DFT results

## Li2Al3Sn (space group P4/mmm)
DFT (r2SCAN) results
volume: 17.9 Å3/atom

## CeTh2O4S2 (space group I4/mmm)
DFT (r2SCAN) results
magnetic moment per atom: 0.00 Bohr magnetons per atom

## Cd3Ge4Te7 (space group R3)
r2SCAN+rVV10 results
density: 6.60 g/cm³
ΔE vs. competing phases: 71 meV atom⁻¹
atomization energy per atom: 2.89 eV per atom
density of states at the Fermi level: 0.04 per eV per atom

## ZnGeSbP (space group Cc)
r2SCAN+rVV10 results
heavier-carrier mean m*: 0.27 m₀

## YNiSi (space group P-6m2)
DFT (PBEsol) results
magnetic moment per atom: 0.00 Bohr magnetons per atom

## Mg2HfB6 (space group P6/mmm)
r2SCAN+rVV10 results
density: 5.54 g/cm³
ΔE vs. competing phases: 25 meV atom⁻¹
atomization energy per atom: 5.81 eV per atom
density of states at the Fermi level: 0.18 per eV per atom

## Nb2Pt (space group Cmmm)
DFT (r2SCAN) results
calculated band gap Eg: 0.00 eV
expt.: Nb2Pt (P42/mnm): band gap 0 eV (a metal, no gap)

## CoInO3 (space group R3c)
r2SCAN+U results
magnetic moment per atom: 0.00 Bohr magnetons per atom

## ThSnH (space group Cmcm)
anisotropic Eliashberg theory in PBEsol results
superconducting transition temperature from anisotropic Eliashberg theory: 2.6 K

## K2Sr(CO3)2 (space group R-3m)
r2SCAN, of the electrons alone, at long wavelengths results
refractive index n: 1.552
optical birefringence: 0.143

## Rb2AgRhI6 (space group P-3m1)
DFT (PBEsol) results
volume: 38.0 Å3/atom

## KLiTe (space group P4/nmm)
r2SCAN+rVV10, at 300 K with vibrations results
equilibrium volume at 300 K (r2SCAN + phonons): 30.24 Å3/atom
expt.: volume 30.12 Å³/atom (diffraction)

## Li2Mg6Si3 (space group Immm)
DFT (r2SCAN) results
magnetic moment per atom: 0.00 Bohr magnetons per atom

## LiPb2Br5 (space group C2/c)
DFT (r2SCAN) results
electronic dielectric constant: 5.21

## BaPt2Bi2 (space group P21/m)
r2SCAN+rVV10 results
energy width of the hyperbolic regime: 0.00 eV
chroma: 6
lightness L*: 72
CIELAB a*: 4
color coordinate b*: 4
lowest plasma energy Ep over electric-field directions: 2.52 eV

## Heusler LuPd2In (space group Fm-3m)
DFT (r2SCAN) results
energy width of the hyperbolic regime: 0.00 eV
chroma: 34
lightness L*: 81
CIELAB a*: 2
color coordinate b*: 34
lowest plasma energy Ep over electric-field directions: 6.31 eV